DFT results

| Formula | Space group | Case | Functional | Remark | Result | lab value |
|---|---|---|---|---|---|---|
| Zn2HfSnO6 | R3 | - | DFT (PBE) | - | ΔE_f -2.03 eV atom⁻¹ | - |
| In8P7As | R3 | ε_[0001] = -1.2%, uniaxial | PBE0@PBE | doubtful: the step to a band edge, which was taken from another method's bands, may not hold here | calculated band gap E_g 0.39 eV | - |
| RbKCd2F6 (rubidium potassium cadmium fluoride) | Fm-3m | - | SevenNet-l3i5 (machine-learned potential) | - | minimum optical phonon frequency ω_min at the Γ point (imaginary modes negative) -83.57 cm⁻¹ | - |
| MoCrTe4 (molybdenum chromium telluride) | P-6m2 | shear strain of +1.5% between the [11-20] and [1-100] directions | rev-vdW-DF2 | - | calculated band gap E_g 0.00 eV | - |
| cubic perovskite TlNiF3 | Pm-3m | - | DFT (PBE) | - | net spin moment 0.00 Bohr magnetons per atom | TlNiF3 (6H, P63/mmc): saturation moment per atom = 0.084 μB (77 K) |
| TaVMoO8 (tantalum vanadium molybdenum oxide) | P1 | P1-type order, 100% pairs of dissimilar atoms | r2SCAN+rVV10 | - | ΔE_f -2.51 eV atom⁻¹ | - |
| Na4SrS2F2 | P4/mmm | - | PBE+D3(BJ) | - | conduction-band effective mass 0.49 m_0 | - |
| InGaP2 (indium gallium phosphide) | P3m1 | ε_[0001] = +1%, uniaxial | DFT (r2SCAN) | - | ΔE vs. the undeformed cell 1.082 meV atom⁻¹; uniaxial stress σ (positive in tension) 1.564 GPa | - |
| CSi9 | I-4m2 | - | DFT (PBE) | doubtful: it includes the strain energy of another functional's geometry | ΔE_f 0.17 eV atom⁻¹ | - |
| YLuAl2O6 (yttrium lutetium aluminum oxide) | P-3m1 | ε_[0001] = +2.4%, uniaxial | SCAN | - | conduction-band effective mass 0.39 m_0 | - |
| In2GaAlO6 (indium gallium aluminum oxide) | Cm | shear strain of +1.12% between the [100] and [010] directions | optB88-vdW | doubtful: the differences between the cells may be largely numerical noise or rounding | harmonic mean of the directional hole effective masses 7.725 m_0 | - |
| NiPS3 (nickel hexathiohypodiphosphate) | - | 2D sheet | DFT (PBEsol) | not the ground state | average nearest-neighbor distance 2.117 Å; geometric thickness (center to center of the outermost atoms) 2.986 Å; a-axis lattice constant 5.729 Å; average Ni-site bond length (6 nearest neighbors) 2.387 Å | - |
| rock-salt RbBr | Fm-3m | +3% biaxial strain in the (110) plane, other dimensions held | DFT (PBE) | - | minimum optical phonon frequency ω_min at the Γ point (imaginary modes negative) 58.65 cm⁻¹; average ε_∞ 2.391; isotropically averaged refractive index n(λ → ∞) 1.546 | unstrained RbBr (Fm-3m): refractive index = 1.553 (powder, at 589 nm, grain immersion in white light); unstrained RbBr (NaCl type, Fm-3m): electronic permittivity = 2.34 |
| Sn3ZnO4 (tin zinc oxide) | Pmm2 | +3% (001) biaxial strain | PBE+D3(BJ) | - | calculated band gap E_g 0.98 eV | - |
| Ba2H3NO6 | P-62m | ε_[0001] = +1%, uniaxial | DFT (r2SCAN) | - | harmonic mean of the directional hole effective masses 1.422 m_0; ΔE vs. the undeformed cell 0.176 meV atom⁻¹; uniaxial stress σ (positive in tension) 0.766 GPa | - |
| intermetallic CoAl4 | I4/mmm | - | DFT-LDA | - | density of states within about 0.2 eV of the Fermi energy 0.436 states/eV per atom | - |
| CuSbF2Cl2 | P4mm | - | DFT-LDA | - | ΔE_f -1.30 eV atom⁻¹ | - |
| WNbC2 (tungsten niobium carbide) | R-3m | - | DFT (r2SCAN) | - | density of states within about 0.2 eV of the Fermi energy 0.410 states/eV per atom; mean magnitude of the group velocity on the Fermi surface 7.230 10⁵ m/s | - |
| Mo2SSe3 | P-6m2 | - | PBE+D3(BJ) | - | ΔE_f -0.76 eV atom⁻¹ | - |
| Al2CS | P3m1 | -2.4% (11-20) biaxial strain, out-of-plane dimension fixed | SCAN | - | harmonic mean of the directional hole effective masses 0.555 m_0 | - |
| intermetallic CoRh | Cmcm | - | RPBE | not the ground state | average volume per atom 13.2 Å3/atom | - |
| Er3Co11B4 (erbium cobalt boride) | P6/mmm | - | DFT (PBE) | 4f levels left out | calculated lowest unoccupied minus highest occupied band energy on the Brillouin-zone sampling grid (can exceed the band gap, 0 if smaller than 0.1 eV) 0.00 eV | - |
| PbGe7 | Amm2 | - | rev-vdW-DF2 | - | average volume per atom 26.2 Å3/atom | - |
| intermetallic MnFePtCo9 | P3m1 | -2% (0001) biaxial strain | DFT (PBE) | - | calculated band gap E_g 0.00 eV | - |